Computed values

Compound	Space group	Functional	Remark	Result	experiment
fcc gold (100) deposited on tetragonal barium orthoplumbate (001)	-	r²SCAN+rVV10	-	shortest distance across the interface 2.21 angstrom; interface dipole Δ 2.50 eV	-
hexagonal pentatitanium trisilicide (101̄0) deposited on cubic gallium antimonide (110)	-	r²SCAN+rVV10	this method failed a lab check: work of separation	work of separation 2.27 J/m²	-
cubic aluminum phosphide (110) deposited on perovskite gadolinium scandate (100)	-	r²SCAN+rVV10	-	work of separation 2.03 J/m²; shortest distance across the interface 1.79 angstrom; interface dipole Δ 1.51 eV	-
L10 TiAl	-	r2SCAN	-	ΔHf -0.4 eV per atom	formation enthalpy = -72.7 kJ/mol
PbHg₃CdZn₄Sn₃O₁₆	P1	r²SCAN, without spin-orbit coupling, at 300 K	-	electron effective mass for density of states calculations 0.16 m_e; density of states effective mass of holes mdh 10.45 m_e	-
hexagonal ruthenium (101̄0) deposited on tetragonal Zr₃Te (110)	-	r²SCAN+rVV10	-	work of separation 5.34 J/m²; shortest distance across the interface 2.43 angstrom; interfacial contact potential 1.32 eV	-
Fd-3m C(110) on Pna21 MgSiN2(010)	-	r²SCAN+rVV10 with HSE06 band edges	-	VBO (C − MgSiN₂) 1.92 eV; CBO (C − MgSiN₂) 1.63 eV	-
titanium aluminide (101) on top of Al-terminated lithium aluminate (101)	-	r²SCAN+rVV10 with HSE06 band edges	-	φBn 2.62 eV	-
Pna21 ZnSiN2(010) on Pmc21 AlGaN2(100) [wurtzite (11-20)], fit 3	-	r²SCAN+rVV10 with HSE06 band edges	-	VBO (ZnSiN₂ − AlGaN₂) 0.0354 eV; CBO (ZnSiN₂ − AlGaN₂) 0.526 eV	-
cubic lead selenide (100) deposited on tetragonal barium trisulfide (001)	-	r²SCAN+rVV10	-	work of separation 0.285 J/m²; shortest distance across the interface 3.17 angstrom; interface dipole Δ -0.0677 eV	-
amorphous B₂Hf₂O₇ gate dielectric on gallium nitride	-	r2SCAN	a learned potential made the glass	insulator density 5.60 g/cc; high-frequency dielectric constant of the insulator 3.05	-
antimony/indium arsenide (110)	-	r2SCAN	-	interfacial energy γ 0.553 J/m²	-